Simulation summary

We ran PET-OMAD-S (machine-learned potential) on Ga2InYN4 in Cm and found that its volume is 11.7 Å³/atom.
We ran SCAN on Mo2BiAuO6 in Pmm2 and found that its density of states within about 0.2 eV of the Fermi level is 0.404 states/eV per atom.
We ran DFT-PBEsol on MgZnO2 in R3m (+2.4% biaxial strain in the (0001) plane, other dimensions held) and found that its static permittivity is 8.5.
We ran PBE0@PBE on Ga4SeS3 in P3m1 (-2.4% equibiaxial strain in (0001), other strain components zero) and found that its theoretical band gap is 2.87 eV.
We ran rev-vdW-DF2 on ZrWTe4 in P-6m2 and found that its volume is 27.6 Å³/atom.
When fluorite-type CoSi2 in Fm-3m is calculated with DFT-PBE, the density of states within about 0.2 eV of the Fermi level is 0.339 states/eV per atom and the mean Fermi velocity is 7.499 10⁵ m/s.
When TiTlCsH6 in P3m1 is calculated with DFT-PBEsol, the volume is 14.7 Å³/atom.
When W3TaS8 in Pmm2 (P = 4 GPa) is calculated with r2SCAN+D3(BJ), the density of states within about 0.4 eV of the Fermi level is 0.199 states/eV per atom.
When SnSi2CGe2 in Imm2 ((001)-plane biaxial strain: +2%) is calculated with DFT-PBEsol, the volume is 19.4 Å³/atom.
We ran hybrid DFT (HSE06) on In2PAs in P3m1 and found that its theoretical smallest direct gap is 0.416 eV.
We ran DFT-PBE on Sn2In2Co4La3 in Immm and found that its net moment is 0.50 μB/atom.
We ran DFT-PBE on Hf2CoPt3Si4 in P-4m2 (+4.5% biaxial strain in the (001) plane) and found that its strain normal to the (001) plane is -4.838 %.
We ran DFT (r2SCAN) on FeCu in P-6m2 (-3% equibiaxial strain in (10-10), other strain components zero) and found that its net moment is 1.37 μB/atom. Measurements on unstrained FeCu (alloy, Fm-3m) find a saturation moment per atom of 1.162 μB (0 K, saturation magnetization).
When brannerite-type CdV2O6 in C2/m (+2% biaxial strain in the (010) plane) is calculated with AM05, the mean electron mass is 1.65 m_e.
We ran GFN1-xTB (tight binding) on β-Si3N4 ((0001)-plane biaxial strain: -1.6%) and found that its energy relative to the unstrained cell is 7.526 meV/atom and its mean in-plane stress, positive in tension is -6.734 GPa.
We ran r2SCAN+D3(BJ) on TaMoS2Se2 in P-6m2 (+2.4% biaxial strain in the (0001) plane) (remark: without LO-TO splitting) and found that its top optical phonon is 394 cm-1.